At the MACE-MPA-0+D3(BJ) (machine-learned potential) level, orthorhombic Ba6HfTi3O14 (Amm2, #38) shows a cell volume per atom of 15 Å³ per atom.

At the SevenNet-0 (machine-learned potential) level, cubic RbKZnSe (F-43m, #216) shows a cell volume per atom of 33 Å³ per atom.

At the mBEEF level, tetragonal V2PdCu (P4/mmm, #123) shows a cell volume per atom of 13 Å³ per atom.

At the hybrid DFT (HSE06) level, rhombohedral GeHfO3 (R3m, #160) shows a cell volume per atom of 14 Å³ per atom.

At the DFT-PBEsol level, orthorhombic AuRhGeS4 (Imma, #74) shows a cell volume per atom of 18 Å³ per atom.

At the DFT-PBEsol level, tetragonal Zr2Pd2InAs (I-42d, #122) shows a cell volume per atom of 20 Å³ per atom.

At the DFT (r2SCAN) level, monoclinic Y4N2STe2 (C2/m, #12) shows a cell volume per atom of 24 Å³ per atom.

According to BEEF-vdW, orthorhombic Co2Ni3Al3 (Amm2, #38) (7.5 GPa) has a cell volume per atom of 11 Å³ per atom.

At the DFT (LDA) level, cubic MgMnIrPt (F-43m, #216) (remark: not the ground state) shows a cell volume per atom of 14 Å³ per atom.

At the DFT (r2SCAN) level, tetragonal NbMo7 (P4/mmm, #123) (20 GPa) shows a cell volume per atom of 15 Å³ per atom.

According to DFT-PBEsol, monoclinic K4NiPdTe4 (C2/m, #12) has a cell volume per atom of 31 Å³ per atom.

According to DFT (r2SCAN), Mg2V2O7 (P-1) (+1.5% biaxial strain in the (001) plane) has a cell volume per atom of 12 Å³ per atom. As measured, unstrained Mg2V2O7 (P-1) has a volume of 12.13 Å³/atom (diffraction).

At the DFT (r2SCAN) level, tetragonal CdSe (cadmium selenide) (P42/mnm, #136) (+4.5% equibiaxial strain in (100)) shows a cell volume per atom of 31 Å³ per atom. In experiments on unstrained CdSe (P63mc), the volume is 28.05 Å³/atom (diffraction).

According to DFT (r2SCAN), tetragonal Sc2AuIn (P4/mmm, #123) has a cell volume per atom of 21 Å³ per atom.

At the DFT-PBEsol level, CrNb2AlC3 (R3m) shows a cell volume per atom of 11 Å³ per atom.

At the DFT-PBEsol level, tetragonal CrO (chromium(II) oxide) (P42/mmc, #131) (-0.8% equibiaxial strain in (001)) shows a cell volume per atom of 11 Å³ per atom.